{"compound": "dolomite-type CdMgC₂O₆", "method": "DFT-PBEsol", "volume per atom [Å^3/atom]": 10.3, "observed": "volume = 10.30 Å³/atom (diffraction)"}
{"compound": "Al₂TaRu₃", "space_group": "P4/mmm", "method": "DFT-PBEsol", "volume per atom [Å^3/atom]": 14.0}
{"compound": "rock-salt TaC", "space_group": "Fm-3m", "system": "+0.8% biaxial strain in the (001) plane", "method": "DFT-r2SCAN", "volume per atom [Å^3/atom]": 11.2, "observed": "unstrained TaC (Fm-3m): volume = 11.04 Å³/atom (diffraction)"}
{"compound": "Cu₃La₂AlO₆", "space_group": "C2/m", "method": "DFT-r2SCAN", "volume per atom [Å^3/atom]": 14.9}
{"compound": "MgGeN₂ (magnesium germanium nitride)", "space_group": "R3̄m", "method": "DFT-PBEsol", "volume per atom [Å^3/atom]": 9.5}
{"compound": "SrZn₂N₂", "space_group": "P3̄m1", "method": "PET-OMAD-S (machine-learned potential)", "volume per atom [Å^3/atom]": 13.2}
{"compound": "LiCu₂Si", "space_group": "Fm3̄m", "method": "DFT-PBEsol", "volume per atom [Å^3/atom]": 11.5, "observed": "volume = 12.04 Å³/atom (diffraction)"}
{"compound": "rock salt rubidium iodide", "space_group": "Fm3̄m", "method": "DFT (LDA)", "volume per atom [Å^3/atom]": 44.8, "observed": "volume = 49.21 Å³/atom (diffraction)"}
{"compound": "CaCd", "space_group": "R3̄m", "method": "optB88-vdW", "volume per atom [Å^3/atom]": 28.2}
{"compound": "hawleyite (cadmium sulfide)", "system": "+1.5% (110) biaxial strain", "method": "DFT-PBEsol", "volume per atom [Å^3/atom]": 25.0, "observed": "unstrained CdS (F-43m): volume = 24.81 Å³/atom (diffraction)"}
{"compound": "Sc2GaN3", "space_group": "P-3m1", "method": "BLYP", "volume per atom [Å^3/atom]": 11.3}
{"compound": "PdTe₂ (palladium ditelluride)", "space_group": "P3̄m1", "system": "+1.2% (0001) biaxial strain", "method": "DFT-PBE", "volume per atom [Å^3/atom]": 26.2, "observed": "unstrained PdTe2 (P-3m1): volume = 23.90 Å³/atom (113 K, diffraction)"}
{"compound": "Ti₂TaNbC₄", "space_group": "P4/mmm", "method": "MACE-MPA-0 (machine-learned potential)", "volume per atom [Å^3/atom]": 10.7}
{"compound": "antifluorite magnesium germanide", "method": "PET-OMAD-S (machine-learned potential)", "volume per atom [Å^3/atom]": 21.4}
{"compound": "rock salt rubidium bromide", "space_group": "Fm3̄m", "method": "PET-OMAD-S (machine-learned potential)", "volume per atom [Å^3/atom]": 40.1, "observed": "volume = 40.65 Å³/atom (diffraction)"}
{"compound": "L12 LaPd₃", "space_group": "Pm3̄m", "method": "DFT-PBEsol", "volume per atom [Å^3/atom]": 17.9, "observed": "volume = 18.98 Å³/atom (diffraction)"}
{"compound": "TaN (tantalum nitride)", "space_group": "P6₃/mmc", "method": "DFT-PBE", "volume per atom [Å^3/atom]": 10.8, "observed": "volume = 9.89 Å³/atom (diffraction)"}
{"compound": "Cd2HgSeTe2", "space_group": "I-4m2", "method": "DFT-r2SCAN", "volume per atom [Å^3/atom]": 33.2}
{"compound": "ZrRuCoSi2", "space_group": "I-4m2", "method": "SevenNet-0 (machine-learned potential)", "volume per atom [Å^3/atom]": 14.7}
{"compound": "TiNb₂Ru₃", "space_group": "P4/mmm", "method": "MACE-MPA-0 (machine-learned potential)", "volume per atom [Å^3/atom]": 15.5}
{"compound": "gamma2′-AuCd", "method": "DFT (LDA)", "volume per atom [Å^3/atom]": 17.6, "observed": "volume = 18.27 Å³/atom (diffraction)"}
{"compound": "γ-VH2", "space_group": "Fm-3m", "method": "MACE-MPA-0 (machine-learned potential)", "volume per atom [Å^3/atom]": 6.2, "observed": "volume = 6.49 Å³/atom (diffraction)"}
{"compound": "KI (potassium iodide)", "space_group": "Fm3̄m", "system": "pressure: 3 GPa", "method": "PET-OMAD-S (machine-learned potential)", "volume per atom [Å^3/atom]": 36.3, "observed": "KI (Fm-3m) at ambient pressure: volume = 44.09 Å³/atom (diffraction)"}
{"compound": "rhombohedral germanium telluride", "system": "+1% (112̄0) biaxial strain", "method": "RPBE", "volume per atom [Å^3/atom]": 29.8, "observed": "unstrained GeTe (Fm-3m): volume = 27.27 Å³/atom (diffraction)"}
{"compound": "InAuPtSn", "space_group": "P3m1", "method": "DFT-PBE", "volume per atom [Å^3/atom]": 22.0}
{"compound": "Ga₂AlAs₂Sb", "space_group": "I4̄m2", "method": "DFT-PBE", "volume per atom [Å^3/atom]": 25.7}
{"compound": "ordered Mg₀.₅Hg₀.₅S", "space_group": "P4̄m2", "system": "-1% (001) biaxial strain", "method": "DFT (LDA)", "volume per atom [Å^3/atom]": 23.0}
{"compound": "wurtzite InN", "space_group": "P63mc", "system": "at 6 GPa", "method": "DFT (LDA)", "volume per atom [Å^3/atom]": 14.4, "observed": "InN (P63mc) at ambient pressure: volume = 15.39 Å³/atom (diffraction)"}
{"compound": "YSeH", "space_group": "P-6m2", "system": "+2.4% uniaxial strain along [11-20]", "method": "AM05", "volume per atom [Å^3/atom]": 16.4}
{"compound": "fluorite-type lutetium dihydride", "system": "+1.5% (001) biaxial strain", "method": "DFT-PBEsol", "volume per atom [Å^3/atom]": 10.3, "observed": "unstrained LuH2 (Fm-3m): volume = 10.62 Å³/atom (diffraction)"}
{"compound": "wurtzite aluminum phosphide", "method": "DFT-r2SCAN", "volume per atom [Å^3/atom]": 20.5}
{"compound": "zinc blende boron phosphide", "system": "-1.2% (001) biaxial strain", "method": "DFT-PBEsol", "volume per atom [Å^3/atom]": 11.4, "observed": "unstrained BP (F-43m): volume = 11.68 Å³/atom (diffraction)"}